Computed values

ordered Mg<sub>0.5</sub>Hg<sub>0.25</sub>Zn<sub>0.25</sub>S in I-42m by DFT (r2SCAN) -> formation energy -1.13 eV/atom
14H-PbI<sub>2</sub> in P3m1 by r2SCAN+rVV10+SOC -> volume 42.1 Å³/atom [lab value: PbI2 (R-3m): volume 41.84 Å³/atom (diffraction)]
RbLiSnBrCl<sub>5</sub> in P1 by SevenNet-l3i5+D3(BJ) (machine-learned potential) -> volume 29.7 Å³/atom
Cs<sub>2</sub>TaCl<sub>6</sub> in P-3m1 by vdW-DF-C09 -> volume 28.0 Å³/atom [lab value: Cs2TaCl6 (Fm-3m): volume 30.10 Å³/atom (200 K, diffraction)]
CaPt4Ag in F-43m, neutral Ag-on-Pt antisite, 24-atom cell, from the pure elements by hybrid DFT (HSE06) (remark: doubtful: it includes the strain energy of another functional's geometry) -> formation energy 0.95 eV
PtPd8As2 in C2/m, (110) surface, 7.7 Å film by DFT (r2SCAN) -> density of states within about 0.2 eV of the Fermi level 0.576 states/eV per atom
ordered Cd<sub>0.6</sub>Zn<sub>0.4</sub>Se<sub>0.4</sub>Te<sub>0.6</sub> in R3m, (11-20) face, t<sub>film</sub> = 6.5 Å by hybrid DFT (HSE06) -> electron affinity 3.58 eV
Y8C4Bi in C2/m, (110) surface, 3.5 Å film by optB88-vdW -> computed band gap 0.00 eV
RuCo2AlC in P4/mmm, Ge substituting for C, 25% Ge by PBEsol+DMFT -> largest lasting moment of a d shell in the paramagnet 0.458 μB, largest instantaneous moment of a d shell 1.498 μB
RbMnO<sub>4</sub> in Pnma, (001) face, t<sub>film</sub> = 3.8 Å by optPBE-vdW -> ionization potential 7.48 eV
LaNiGe in P63/mmc by HISS -> computed band gap 0.00 eV
NbTe<sub>3</sub> in P2<sub>1</sub>/m by SevenNet-0 (machine-learned potential) (remark: doubtful: it includes the strain energy of another functional's geometry) -> formation energy -0.36 eV/atom
ReO3-type WO<sub>3</sub>, Sn<sub>W</sub>, 1/8 substitution by r2SCAN0 -> computed widest gap near the Fermi level 1.679 eV, computed gap between filled and empty levels 0.000 eV [lab value: undoped WO3 (P21/c): band gap 2.7 eV]
RhCu<sub>5</sub> in Cmmm, (100) face, t<sub>film</sub> = 5.5 Å by HISS (remark: doubtful: it includes the strain energy of another functional's geometry) -> surface energy 1.65 J/m2
ordered In<sub>0.25</sub>Ga<sub>0.75</sub>P<sub>0.75</sub>As<sub>0.25</sub> in R3m, (11-20) face, t<sub>film</sub> = 4.0 Å by hybrid DFT (HSE06) -> ionization potential 5.94 eV
MgAgP in F-43m, P<sub>Mg</sub><sup>×</sup>, 24 atoms per supercell by SOGGA11 (remark: doubtful) -> net spin moment of the cell 0.406 μB, largest spin moment on one atom 0.100 μB
fluorite-type PtSn<sub>2</sub>, (311) face, t<sub>film</sub> = 3.9 Å by DFT (r2SCAN) -> surface energy 0.88 J/m2
V<sub>2</sub>O<sub>3</sub> in C2/m, (001) face, t<sub>film</sub> = 12.9 Å by DFT (PBEsol) (remark: doubtful: the cells may be in different spin or electronic states, so their differences needn't come from the stated change) -> surface energy 1.06 J/m2
Ga<sub>3</sub>As<sub>2</sub>Sb in R3, Ga<sub>As</sub><sup>×</sup> (site 1 of 2), 24-atom supercell, elemental reference states by PET-OMat-S (machine-learned potential) -> formation energy 1.53 eV
ordered SnSe<sub>1.5</sub>Te<sub>0.5</sub> in Pm, Al<sub>Sn</sub> (next to 5 Se and 1 Te), 1/8 substitution by rVV10 (remark: doubtful: it relaxed to a cell whose proportions differ from the given one's by over 8%) -> substitution energy -0.58 eV
Cs2LuAgBr6 in Fm-3m, neutral Cs vacancy, 30-atom cell by DFT (r2SCAN) -> net spin moment of the cell 1 μB, largest spin moment on one atom 0.105 μB
SrCaInN in Cmcm, (001) face, t<sub>film</sub> = 14.8 Å by hybrid DFT (HSE06) -> density of states within about 0.2 eV of the Fermi level 0.251 states/eV per atom
Sr<sub>2</sub>MgAu<sub>4</sub>Si<sub>3</sub> in P-4m2, Ga<sub>Si</sub> (4-fold site), 1/12 substitution by DFT (PBEsol) -> substitution energy -0.14 eV
CsRbPdSe2 in Imm2 by HSE12 -> computed smallest direct gap 2.806 eV